## dimanganese boride [Fddd, orthorhombic]
DFT (r2SCAN) results
unit-cell parameter a: 4.101 Å
b lattice parameter: 7.077 Å
lattice constant c: 14.17 Å
crystallographic density Dx: 7.799 g/cc
avg. NN distance rNN: 2.106 Å
smallest first-neighbour distance of boron: 2.045 Å
observed: density 7.19 g/cm³ (orthorhombic, FeCrB type, single crystal, X-ray diffraction)

## Ta2RuCo [P4/mmm], at 8 GPa
DFT (PBEsol) results
total magnetic moment per atom: 0.0 μ_B/atom

## Hf-Pt-Ni-Al compound Hf3Pt2NiAl3 [P-62m, hexagonal]
DFT (r2SCAN) results
E_form: -1.0 eV atom⁻¹

## LiLa2FeO6 [R-3], -1.5% uniaxial strain along [0001]
HISS results
remark: not the ground state
direction-averaged hole mass mh (harmonic mean): 1.371 m_e
largest atomic spin magnetic moment: 2.811 Bohr magnetons

## Hf2SnSe4Te2 [C2/m]
r²SCAN+D3(BJ) results
mean atomic volume: 28 Å^3/atom

## Tl2VSCl5 [I4mm], on the lattice of Tl2TaSCl5
hybrid DFT (HSE06) results
avg. NN distance rNN: 2.508 Å
average nearest-neighbor distance at the 6-coordinate V site: 2.302 Å

## Mg5BeSSe5 [R3, rhombohedral]
hybrid DFT (HSE06) results
theoretical bandgap: 3.9 eV

## Si2CN4 [Aea2], +0.5% uniaxial strain along [010]
r²SCAN+rVV10 results
mean atomic volume: 13 Å^3/atom

## tetragonal bismuthyl bromide, -3% biaxial strain in the (001) plane
rev-vdW-DF2 results
onset energy of strong light absorption (abs. coeff. 10/μm): 3.455 eV
reflectivity at 589 nm: 23.46 %
refractive index n (λ = 589 nm): 2.879
extinction coefficient at 589 nm: 0.000
refractive index n (λ = 193 nm): 1.589
extinction coefficient at 193 nm: 2.255
observed: BiOBr (layered BiOBr, P4/nmm): refractive index 2.2 (nanostructure, at 1550 nm, in the basal plane, spectral ellipsometry)

## Au2Bi2O2SSe [P4mm, tetragonal]
r²SCAN+D3(BJ) results
direction-averaged hole mass mh (harmonic mean): 0.349 m_e

## Au2Al2SeTe3 [C2, monoclinic]
MS2 results
remark: doubtful: it includes the strain energy of another functional's geometry
E_form: -0.3 eV atom⁻¹

## Mg-Sc-Ag compound MgScAg2 [P4/mmm, tetragonal], on the lattice of MgYAg2
DFT (PBEsol) results
N(E) within ~0.2 eV of EF: 0.621 states/eV per atom
mean carrier speed at the Fermi energy: 5.334 10⁵ m/s
Hill shear modulus: 23.63 GPa
Young's modulus (Voigt–Reuss–Hill average): 60.53 GPa
C11: 61.87 GPa
C12: 37.69 GPa

## Pt-Ni compound Pt7Ni2 [P-31m, trigonal], spins ferromagnetic
DFT (LDA) results
total magnetic moment per atom: 0.3 μ_B/atom

## Cs2SeI6 [Fm-3m, cubic]
optB88-vdW results
Hill shear modulus: 7.07 GPa
Young's modulus (Voigt–Reuss–Hill average): 18.24 GPa
C11: 20.31 GPa
C12: 11.53 GPa
C44: 9.73 GPa

## Ta-Ir-Pd compound Ta5Ir4Pd [P4/mmm, tetragonal]
DFT (LDA) results
remark: doubtful: it includes the strain energy of another functional's geometry
E_form: -0.5 eV atom⁻¹

## ruthenium palladium silicide (RuPd2Si4) [R-3m, rhombohedral]
SG4 results
theoretical bandgap: 0.0 eV

## MgAg2ZrSe4 [I-4], +2.4% biaxial strain in the (001) plane
DFT (PBEsol) results
direction-averaged hole mass mh (harmonic mean): 0.962 m_e
total energy per atom referenced to zero strain: 2.840 meV/atom
⟨σ∥⟩ (tension positive): 0.715 GPa

## Sr4Te3S [Pm-3m], +1% uniaxial strain along [001]
DFT (PBEsol) results
total energy per atom referenced to zero strain: 0.865 meV/atom
axial stress under uniaxial loading (tensile positive): 0.839 GPa

## HgCdSTe [R3m, rhombohedral]
Stillinger-Weber (force field) results
mean atomic volume: 29 Å^3/atom

## VWB4 [Pmma]
r²SCAN+rVV10 results
N(E) within ~0.4 eV of EF: 0.423 states/eV per atom

## Co-Ag compound Co4Ag3 [R-3m, rhombohedral], +1.5% uniaxial strain along [11-20], other dimensions held
PET-OMat-S (machine-learned potential) results
total energy per atom referenced to zero strain: 1.994 meV/atom
axial stress under uniaxial loading (tensile positive): 2.974 GPa

## In4NSb3 [I222, orthorhombic]
DFT (PBEsol) results
remark: doubtful: the k-mesh, or the interpolation on it, may be too coarse
N(E) within ~0.2 eV of EF: 0.479 states/eV per atom

## Ni-Pt compound Ni7Pt2 [P-62m, hexagonal]
DFT (r2SCAN) results
remark: doubtful: the result may have an error that comes from the set-up or the analysis; without LO-TO splitting
highest phonon wavenumber at q = 0 (without LO–TO splitting): 263 cm-1

## iodine(V) fluoride [Cmc21, orthorhombic], at 2 GPa
HSE06+D3 results
theoretical minimum vertical band gap: 6.337 eV

## C14H8S2 [P21/c, monoclinic]
r²SCAN+D3(BJ) results
remark: doubtful
direction-averaged hole mass mh (harmonic mean): 2.767 m_e

## Ru-Ag-Cu compound Ru2AgCu5 [P3m1, trigonal]
DFT (PBEsol) results
mean atomic volume: 13 Å^3/atom

## MgTi2O4 spinel [Fd-3m, cubic]
BEEF-vdW results
total magnetic moment per atom: 0.3 μ_B/atom

## C7H9NO2S [P1, triclinic]
HSE06+D3 results
unit-cell parameter a: 5.116 Å
b lattice parameter: 8.152 Å
lattice constant c: 9.714 Å
crystallographic density Dx: 1.473 g/cc
avg. NN distance rNN: 1.157 Å
smallest first-neighbour distance of nitrogen: 1.016 Å
observed: a = 5.156, b = 8.325, c = 9.858 Å (single crystal, 295 K, single-crystal X-ray diffraction, on the paper's own axes)

## La-Ni-Bi compound LaNiBi [P63/mmc, hexagonal]
DFT (PBEsol) results
mean atomic volume: 24 Å^3/atom

## Ta-Cr compound Ta3Cr5 [P4/mmm, tetragonal]
DFT (PBEsol) results
E_form: 0.0 eV atom⁻¹

## Co-Pt compound Co7Pt [Fm-3m, cubic], +1% biaxial strain in the (001) plane
PBEsol+DMFT results
largest long-lived d-shell local moment in the paramagnetic state: 0.993 Bohr magnetons
maximum instantaneous local moment of a d shell: 1.700 Bohr magnetons
mass enhancement m*/m: 2.390

## gold aluminum gallium selenide (Au2AlGaSe4) [I222, orthorhombic], on the lattice of Au2AlGaS4
GW (G₀W₀@HSE06) results
theoretical minimum vertical band gap: 1.066 eV